Within r²SCAN+rVV10, SrGaAsO [Cmcm] is found to have a net magnetization of 0.00 μB/atom.
Ca2Rh3Al5 [No. 72] was studied in r²SCAN, where its net magnetization equals 0.00 μB/atom.
Within r²SCAN, a dilute Y solute in TaNbW [Fmm2] is found to have a solution enthalpy ΔH_sol of yttrium of 2.23 eV, an enthalpy of solution of Y at saturation of 2.23 eV and a misfit volume of Y of 9.7 Å^3.
Within r²SCAN+rVV10, the RbVO3 (130) surface [No. 57] is found to have a surface energy per unit area of 0.43 J/m^2.
Within r²SCAN+rVV10, TiGeTe4 [Cmc21] is found to have a cell volume per atom of 28.3 Å3/atom.
Mg15SnGe8Si8N32 [No. 1] was studied in r²SCANh, where its enthalpy of formation equals -0.92 eV/atom.
The (112) surface of CeRu2CP [Cmcm] was studied in r²SCAN, where its E_vac − EF equals 3.68 eV.
Within r²SCANh, BaCa23Sn4O32 [No. 65] is found to have a cell volume per atom of 14.6 Å3/atom.
NiIn36Te17Se18 [No. 156] was studied in r²SCAN+rVV10, where its enthalpy of formation equals -0.49 eV/atom.
Na3Ni2SbO6 [C2/m] was studied in r²SCAN, where its modulus of elasticity in shear equals 75 GPa and its elastic modulus equals 186 GPa.
Within r²SCAN+rVV10, Cu2Al2TeS3 [No. 5] is found to have a bulk modulus B0 of 80 GPa.
Within r²SCAN, the NbAs (110) surface [No. 109] is found to have a surface energy per unit area of 1.98 J/m^2.
P_i in ZrSi2O6 [No. 15] was studied in the study of a defect (r²SCAN, against HSE06's band edges), where its defect formation enthalpy at mid-gap EF under the growth conditions most favourable to the defect equals 4.12 eV and its interstitial formation energy at mid-gap (elemental reference) equals 4.12 eV.
Within r²SCAN+rVV10, the (112) surface of AgGaTe2 [P-4m2] is found to have a valence band maximum below the vacuum level of 5.20 eV.
Ge2Te3 [P-31c] was studied in r²SCAN, where its cell volume per atom equals 36.1 Å3/atom.
TlAg2GaTe4 [I-4] was studied in HSE06+D3, where its calculated smallest direct gap equals 0.75 eV, its crystallographic density Dx equals 6.66 g/cc and its formation energy with respect to competing phases equals 66 meV/atom.
Within the study of adsorption in HSE06+D4 (starting from r²SCAN's structures), the (111) surface of Y2Al3Si [Pmm2] is found to have an adsorption energy of chlorine from HSE06 with the D4 dispersion correction of -2.23 eV.
Within HSE06, Cd4ZnO5 [No. 36] is found to have an enthalpy of formation of -1.12 eV/atom.
Within r²SCAN, the Rb6PdSi2 (0001) surface [No. 166] is found to have an E_vac − EF of 1.98 eV.
Ag2CdSiTe2Se2 [No. 5] was studied in HSE06+D3, where its calculated smallest direct gap equals 1.44 eV, its calculated Eg^SOC equals 1.28 eV, its crystallographic density Dx equals 5.90 g/cc and its formation energy with respect to competing phases equals 65 meV/atom.
Experiment gives DyCrO3 (Pnma) a volume of 10.97 Å³/atom (diffraction). perovskite DyCrO3 was studied in r²SCAN+U, where its cell volume per atom equals 10.9 Å3/atom.
Zn3Al2S6 [No. 5] was studied in HSE06, where its calculated E_gap equals 3.73 eV.
Within HSE06, Mg2HgSe3 [No. 36] is found to have a calculated E_gap of 2.34 eV.
Within r²SCAN, the Ba2Ge (100) surface [No. 62] is found to have a surface energy per unit area of 0.51 J/m^2.